First-principles data

Within PBEsol, hexagonal LiIO3 (uniaxial strain ε = +2% along [0001]) is found to have a mean atomic volume of 13.0 Å3/atom. When unstrained LiIO3 (P63) is measured, the volume is 13.44 Å³/atom (diffraction).